rock-salt RbBr [Fm-3m] by rSCAN → bulk elastic modulus 14 GPa; vs measured: bulk modulus 13.7 GPa (295 K, average of room-temperature measurements in Landolt-Börnstein)
Ti2NbCN2 [I4/mmm, No. 139] by PBEsol → lowest zone-center optical phonon frequency (negative if imaginary) 209.0 1/cm, ρph(300 K) in the ab plane 14.64 μΩ cm, e-ph resistivity at 300 K (I ∥ c) 29.57 μΩ cm, dimensionless electron–phonon coupling λel-ph 0.583, electron mean free path λ (300 K) 5.040 nm
tetragonal rutile tin(IV) oxide, +1% uniaxial deformation along [001], cell otherwise fixed by rigid-ion Morse (force field) → E(ε) − E(0) 1.548 meV per atom, applied uniaxial stress (σ > 0 for tension) 4.103 GPa
zinc-blende ZnS [F-43m, No. 216], +2% [110] uniaxial strain by Stillinger-Weber (force field) → E(ε) − E(0) 1.450 meV per atom, applied uniaxial stress (σ > 0 for tension) 1.236 GPa